{"formula": "α-vanadia", "sg": "Pmmn, No. 59", "case": "(100) plane strained biaxially by +1.5%", "xc": "r2SCAN", "maximum distance from O to its first-shell neighbors [Å]": 2.060, "lattice strain Δd/d_0 of the (100) planes [%]": -0.920}
{"formula": "α-quartz silicon(IV) oxide", "sg": "P3221, No. 154", "case": "+1.5% strain along the [0001] axis, no transverse cell relaxation", "xc": "PET-OMat-S+D3(BJ) (machine-learned potential)", "elastic strain energy [meV/atom]": 0.918, "uniaxial stress σ (positive in tension) [GPa]": 1.544}
{"formula": "HfSi2GeS8", "sg": "Cmm2", "xc": "HSE06", "remark": "doubtful: it includes the strain energy of another functional's geometry", "heat of formation [eV/atom]": -0.51}
{"formula": "Pd2Nb", "sg": "I4/mmm, No. 139", "xc": "RPA@r²SCAN", "heat of formation [eV/atom]": -0.43}
{"formula": "CV2", "sg": "P-3m1, No. 164", "experiment": "CV2 (phase not stated): formation enthalpy -147.5 kJ/mol (298 K)", "xc": "r2SCAN", "heat of formation [eV/atom]": -0.60}
{"formula": "ZnMgO2", "sg": "P4/mmm, No. 123", "case": "[110] axis strained uniaxially by -1.5%", "experiment": "Mg0.5Zn0.5O (alloy): band gap 4.5 eV (film)", "xc": "B3LYP", "calculated energy band gap [eV]": 3.88}
{"formula": "HgCd3MgSe5", "sg": "R3m, No. 160", "xc": "PET-OMat-S+D3(BJ) (machine-learned potential)", "second-order elastic constant C44 [GPa]": 12.36, "polycrystalline Poisson's ratio ν (Hill average)": 0.368, "speed of sound (longitudinal, polycrystalline) [km/s]": 3.472, "transverse wave speed c_T in a polycrystalline solid [km/s]": 1.586, "Θ_D (elastic) [K]": 174.7}
{"formula": "Ga2Cs2BrCl5", "sg": "P1, No. 1", "case": "(001) plane strained biaxially by -1%", "xc": "HSE12s", "calculated lowest direct band-gap energy E_dir [eV]": 4.882}
{"formula": "Sc3La", "sg": "Cmmm, No. 65", "xc": "HSE06", "remark": "without LO-TO splitting", "maximum zone-center phonon frequency (no LO-TO splitting) [1/cm]": 197}
{"formula": "Al3PdTaTi", "sg": "Amm2, No. 38", "xc": "vdW-DF3-opt1", "mean atomic volume [Å^3/atom]": 15.5}
{"formula": "CdMg6O7", "sg": "Immm, No. 71", "xc": "PET-OMAD-S (machine-learned potential)", "remark": "without LO-TO splitting", "maximum zone-center phonon frequency (no LO-TO splitting) [1/cm]": 637}
{"formula": "Nb4AsP3", "sg": "Pmm2, No. 25", "xc": "MS-PBEl", "near-Fermi-level density of states (DOS, window half-width ≈ 0.2 eV) [states/eV per atom]": 0.119}
{"formula": "ZnLiCsSe2", "sg": "I-4m2, No. 119", "xc": "PET-OMAD-S (machine-learned potential)", "second-order elastic constant C44 [GPa]": 18.02, "polycrystalline Poisson's ratio ν (Hill average)": 0.220, "speed of sound (longitudinal, polycrystalline) [km/s]": 3.384, "transverse wave speed c_T in a polycrystalline solid [km/s]": 2.029, "Θ_D (elastic) [K]": 229.1}
{"formula": "NaBa4CuC2O10", "sg": "I-42m", "case": "at 6 GPa", "xc": "r2SCAN", "ΔV/V_0 [%]": -6.420}
{"formula": "Sr2Li3NaO4", "sg": "Cm, No. 8", "xc": "RPA@r²SCAN", "remark": "doubtful: it includes the strain energy of another functional's geometry", "mixing enthalpy with respect to P-3m1 Na2SrO2 and P-3m1 Li2SrO2 [meV/atom]": 24.40}
{"formula": "CoPt2Mo", "sg": "P4/mmm, No. 123", "xc": "PBEsol", "remark": "doubtful: differences from other cells or methods may come from unequal k-meshes, smearings or other settings", "lowest Γ-point phonon frequency excluding acoustic modes (imaginary reported as negative) [1/cm]": 93.95}
{"formula": "α-ditantalum carbide", "sg": "P-3m1, No. 164", "case": "under biaxial strain of +1.6% in the (11-20) plane, other dimensions fixed", "xc": "MACE-MPA-0 (machine-learned potential)", "lowest Γ-point phonon frequency excluding acoustic modes (imaginary reported as negative) [1/cm]": 100.9}
{"formula": "InCu2Bi", "sg": "Pmmn", "xc": "optB86b-vdW", "calculated energy band gap [eV]": 0.00}
{"formula": "YHOSe", "sg": "P21/m, No. 11", "xc": "mTASK", "remark": "doubtful", "harmonic average of the effective mass of holes over crystal directions [m_e]": 0.906}
{"formula": "BaGeF4", "sg": "Amm2", "xc": "r2SCAN", "remark": "without LO-TO splitting", "maximum zone-center phonon frequency (no LO-TO splitting) [1/cm]": 399}
{"formula": "BiAuPt6", "sg": "Fm-3m, No. 225", "xc": "PBEsol", "polycrystalline Poisson's ratio ν (Hill average)": 0.412, "speed of sound (longitudinal, polycrystalline) [km/s]": 3.738, "transverse wave speed c_T in a polycrystalline solid [km/s]": 1.446, "Θ_D (elastic) [K]": 192.4}
{"formula": "europium dicarbide", "sg": "I4/mmm, No. 139", "experiment": "EuC2 (C2/c): volume 18.70 Å³/atom (298 K, diffraction)", "xc": "SevenNet-0 (machine-learned potential)", "mean atomic volume [Å^3/atom]": 17.0}
{"formula": "TiW2SiC4", "sg": "P3m1, No. 156", "xc": "BEEF-vdW", "heat of formation [eV/atom]": 0.19}
{"formula": "GaNi2Co", "sg": "P4/mmm, No. 123", "case": "at the lattice parameters of PtNi2Ga", "xc": "mBEEF", "near-Fermi-level density of states (DOS, window half-width ≈ 0.2 eV) [states/eV per atom]": 0.541, "mean Fermi velocity ⟨v_F⟩ [10⁵ m/s]": 2.860, "spin polarization ratio near the Fermi energy [%]": -49.70, "max. atomic spin moment m_s [Bohr magnetons]": 1.778}
{"formula": "indium mononitride", "sg": "F-43m, No. 216", "experiment": "band gap 0.61 eV (zincblende, direct)", "xc": "PBE0", "calculated energy band gap [eV]": 1.14}
{"formula": "vanadium tetraphosphide", "sg": "C2/c, No. 15", "case": "(100) plane strained biaxially by -1.6%", "xc": "HSE06", "near-Fermi-level density of states (DOS, window half-width ≈ 0.2 eV) [states/eV per atom]": 0.294, "elastic strain energy [meV/atom]": 6.423, "average of the two in-plane principal stresses (tension taken as positive) [GPa]": -4.369}
{"formula": "MoPt2", "sg": "Immm", "experiment": "volume 15.06 Å³/atom (diffraction)", "xc": "EAM (force field)", "mean atomic volume [Å^3/atom]": 15.4}
{"formula": "Ga5InSc4La2", "sg": "I4/mmm, No. 139", "xc": "PBEsol", "mean atomic volume [Å^3/atom]": 21.0}
{"formula": "CrNbN", "sg": "P4/nmm, No. 129", "xc": "SevenNet-0 (machine-learned potential)", "lowest Γ-point phonon frequency excluding acoustic modes (imaginary reported as negative) [1/cm]": 76.10}
{"formula": "Hf2Ti2O", "sg": "P4/mmm", "case": "+1% uniaxial strain along [110]", "xc": "PBEsol", "remark": "without LO-TO splitting", "maximum zone-center phonon frequency (no LO-TO splitting) [1/cm]": 497}
{"formula": "wurtzite cadmium(II) selenide", "sg": "P63mc, No. 186", "case": "(11-20) plane strained biaxially by -0.8%", "experiment": "CdSe (hexagonal, P63mc): thermal conductivity 6.9 W/(m K) (single crystal, along c, undoped); unstrained CdSe (hexagonal, point group 6mm, P63mc): thermal conductivity 6.2 W/(m K) (single crystal, in the basal plane, 293 K); unstrained CdSe (wurtzite, P63mc): thermal conductivity 6.2 W/(m K) (single crystal)", "xc": "PET-OMAD-S (machine-learned potential)", "Tr(κ_L)/3 at 300 K [W/(m K)]": 7.587, "κ_L (⊥ c, 300 K) [W/(m K)]": 7.283, "lattice thermal conductivity in the c direction at 300 K [W/(m K)]": 8.196, "Tr(κ_L)/3 at 300 K with zero isotopic mass variance [W/(m K)]": 7.801}
{"formula": "W2Ga", "sg": "I4/mcm", "xc": "r2SCAN", "near-Fermi-level density of states (DOS, window half-width ≈ 0.2 eV) [states/eV per atom]": 0.585}